Calculations on InN (indium nitride) with AM05 yield a longitudinal velocity of sound of 5.47 km s⁻¹, a shear wave velocity of 2.83 km s⁻¹ and a Debye characteristic temperature of 378 K. In experiments on InN (P63mc), the Debye temperature is 660 K (calorimetric, fit over narrow temperature range, heat capacity Debye fit). With r2SCAN+D3, we obtain for orthorhombic EuGa<sub>2</sub>Se<sub>4</sub> [Fddd] a calculated bandgap of 0.33 eV. Calculations on TiRh [P4/mmm] with r2SCANh yield an average volume per atom of 14.8 Å³/atom. In the lab, it shows a volume of 14.60 Å³/atom (diffraction). Calculations on trigonal Bi<sub>2</sub>O<sub>6</sub>Sr [P-31m] (single point on the r2SCAN geometry) with QSGW yield a calculated min. direct gap of 4.47 eV. Calculations on spinel tin nitride with RPBE yield a B<sub>0</sub> of 148 GPa. In the lab, it shows a bulk modulus of 149 GPa (γ, spinel, equation of state). Calculations on orthorhombic Ba<sub>3</sub>ClO<sub>10</sub>P<sub>3</sub> [Pca2<sub>1</sub>] with HSE06+D3 yield a unit-cell edge length a of 14.114 angstrom, a b-axis length of 5.544 angstrom and a unit-cell parameter c of 14.073 angstrom. In the lab, it shows a = 14.277, b = 5.597, c = 14.159 Å (293 K, diffraction, on the paper's own axes). Calculations on zincblende copper(I) bromide with BLYP yield a high-frequency dielectric constant of 6.20. Experiment gives it an electronic permittivity of 4.08 (zincblende). Calculations on orthorhombic MoI<sub>2</sub> (molybdenum diiodide) [Cmce] with HSEsol yield an average volume per atom of 36.0 Å³/atom. As measured, it has a volume of 34.64 Å³/atom (diffraction). With r2SCAN+D3, Reuss's bound, as under hydrostatic pressure, we obtain for thenardite-type cadmium orthosilicate a B<sub>0</sub> of 127 GPa. As measured, it has a bulk modulus of 119.2 GPa (single crystal, 298 K, single-crystal X-ray diffraction in a diamond-anvil cell to 9.51 GPa). Calculations on dolomite (calcium magnesium carbonate) with r2SCANh yield a calculated min. direct gap of 7.35 eV. Calculations on NASICON-type O<sub>12</sub>P<sub>3</sub>RbTi<sub>2</sub> with DFT-r2SCAN yield a C33 of 241 GPa, a C44 of 85.9 GPa and a C66 of 52.7 GPa. Calculations on cubic Rb<sub>2</sub>TeI<sub>6</sub> (rubidium hexaiodotellurate) [Fm-3m] with BEEF-vdW yield a formation energy of -0.80 eV per atom.